DFT results

crystal; space group; system; method; remark; result; expt.
Ba1 H2 V2; #164; -; PBE; -; density of states within about 0.2 eV of the Fermi level 1.038 states/eV per atom; -
θ-TaN; #187; uniaxial [1-100] strain of +1.5%; LDA (VWN); -; density of states within about 0.2 eV of the Fermi level 0.037 states/eV per atom; -
beta′-AuZn; -; biaxial ε∥ = +1.6%, (001) plane; revTPSS; -; "density of states within about 0.2 eV of the Fermi level 0.230 states/eV per atom; mean Fermi velocity 14.82 10⁵ m/s; Drude plasma energy (mean over directions) 9.529 eV; Drude plasma energy (in the basal plane) 9.555 eV; Drude plasma energy (along c) 9.479 eV; resistivity times mean free path, ρλ (mean over directions) 8.117 10⁻¹⁶ Ω m²"; -
rock-salt ScSb; #225; -; PBEsol; -; "density of states within about 0.2 eV of the Fermi level 0.185 states/eV per atom; mean Fermi velocity 6.807 10⁵ m/s; shear modulus (Hill average) 37.00 GPa; Young's modulus (Hill average) 94.84 GPa; elastic constant C11 170.3 GPa; elastic constant C12 23.41 GPa"; -
Al2 Li3; #166; -; PBEsol; -; "density of states within about 0.2 eV of the Fermi level 0.193 states/eV per atom; Drude plasma energy (mean over directions) 5.324 eV; Drude plasma energy (in the basal plane) 5.452 eV; Drude plasma energy (along c) 5.058 eV; resistivity times mean free path, ρλ (mean over directions) 16.48 10⁻¹⁶ Ω m²; resistivity times mean free path, ρλ (in the basal plane) 15.48 10⁻¹⁶ Ω m²"; -
Mo2 Ta1 Ti1; #225; -; PBEsol; -; "density of states within about 0.2 eV of the Fermi level 1.154 states/eV per atom; mean Fermi velocity 5.026 10⁵ m/s; Drude plasma energy (mean over directions) 7.907 eV; resistivity times mean free path, ρλ (mean over directions) 4.977 10⁻¹⁶ Ω m²"; -
rock-salt TiN; Fm-3m; -; PBEsol; -; "density of states within about 0.2 eV of the Fermi level 0.403 states/eV per atom; mean Fermi velocity 7.316 10⁵ m/s; shear modulus (Hill average) 205.1 GPa; Young's modulus (Hill average) 501.8 GPa; elastic constant C11 651.3 GPa; elastic constant C12 127.6 GPa"; shear modulus 173 GPa (Brillouin scattering), Young's modulus 440 GPa, C11 625 GPa (cubic), C12 171 GPa (cubic)
Nb1 Ru3 Ti2; #123; -; PBE; -; density of states within about 0.2 eV of the Fermi level 0.543 states/eV per atom; -
P1 W1; #109; -; BLYP; -; "density of states within about 0.2 eV of the Fermi level 0.600 states/eV per atom; mean Fermi velocity 4.275 10⁵ m/s"; -
hcp Re; #194; -; LDA; doubtful; density of states within about 0.2 eV of the Fermi level 0.836 states/eV per atom; -
In1 Rh2 Ti1; #225; using the TiCu2In cell parameters; WC; -; "density of states within about 0.2 eV of the Fermi level 0.880 states/eV per atom; mean Fermi velocity 2.528 10⁵ m/s"; -
W; -; biaxial ε∥ = -2%, (001) plane; PBEsol; -; "density of states within about 0.2 eV of the Fermi level 0.462 states/eV per atom; mean Fermi velocity 8.480 10⁵ m/s; Drude plasma energy (mean over directions) 8.142 eV; Drude plasma energy (in the basal plane) 8.210 eV; Drude plasma energy (along c) 8.002 eV; resistivity times mean free path, ρλ (mean over directions) 7.314 10⁻¹⁶ Ω m²"; "W (Im-3m): product of resistivity and mean free path 10.1 10⁻¹⁶ Ω m² (film, by Fuchs' model, Fuchs-Sondheimer fit of resistivity against thickness); unstrained W (Im-3m): plasma energy 6.2 eV (295 K, Drude fit), plasma energy 6.41 eV (Drude fit by eye to infrared optical constants)"